Computed values

La2NiLiSb4 (P-4m2, No. 115), (100) in-plane biaxial strain of +2% by DFT-r2SCAN → V/N 26 Å³/atom
LuPtSn (P-62m), +3% biaxial strain in the (0001) plane by PET-MAD-S 1.6 (machine-learned potential) → V/N 21 Å³/atom
Ag2In2Bi (P3m1, No. 156) by DFT-PBE → V/N 26 Å³/atom
ZrSiGe (F222) by DFT-PBEsol → V/N 17 Å³/atom
Bi2S3 (bismuth sulphide) (Pnma, No. 62) by PBE+D3(BJ) → V/N 24 Å³/atom; vs expt.: volume = 24.91 Å³/atom (diffraction)
Ti2W (Cmmm, No. 65) by DFT-PBEsol → V/N 16 Å³/atom
LaY2ScO6 (P3m1) by MACE-MPA-0 (machine-learned potential) → V/N 14 Å³/atom
PtNiGeSi (Pm, No. 6), (010) in-plane biaxial strain of +2% by DFT-PBE → V/N 15 Å³/atom
RuCoNiAl3 (P3m1, No. 156) by DFT-PBE → V/N 12 Å³/atom
CaF2 (calcium difluoride) (Fm-3m, No. 225), (111) in-plane biaxial strain of +1% by DFT-PBE → V/N 14 Å³/atom; vs expt.: unstrained CaF2 (Fm-3m): volume = 13.59 Å³/atom (diffraction)
WMoTe4 (P-3m1) by rev-vdW-DF2 → V/N 25 Å³/atom
Ba2PrSbO6 (Fm-3m, No. 225), (110) in-plane biaxial strain of +0.8% by SevenNet-l3i5 (machine-learned potential) → V/N 17 Å³/atom
cubic caesium lead triiodide by AM05 → V/N 50 Å³/atom; vs expt.: CsPbI3 (Pnma): volume = 44.51 Å³/atom (295 K, diffraction)
MnFeCo2 (P4mm, No. 99), uniaxial strain ε = -1% along [100] by DFT-PBEsol (remark: doubtful) → V/N 10 Å³/atom
rocksalt potassium bromide by DFT-PBEsol → V/N 35 Å³/atom; vs expt.: volume = 35.69 Å³/atom (diffraction)
4H-zinc monosulfide (P63mc, No. 186) by PBE+D3(BJ) → V/N 20 Å³/atom; vs expt.: volume = 19.81 Å³/atom (4-layer polytype, diffraction)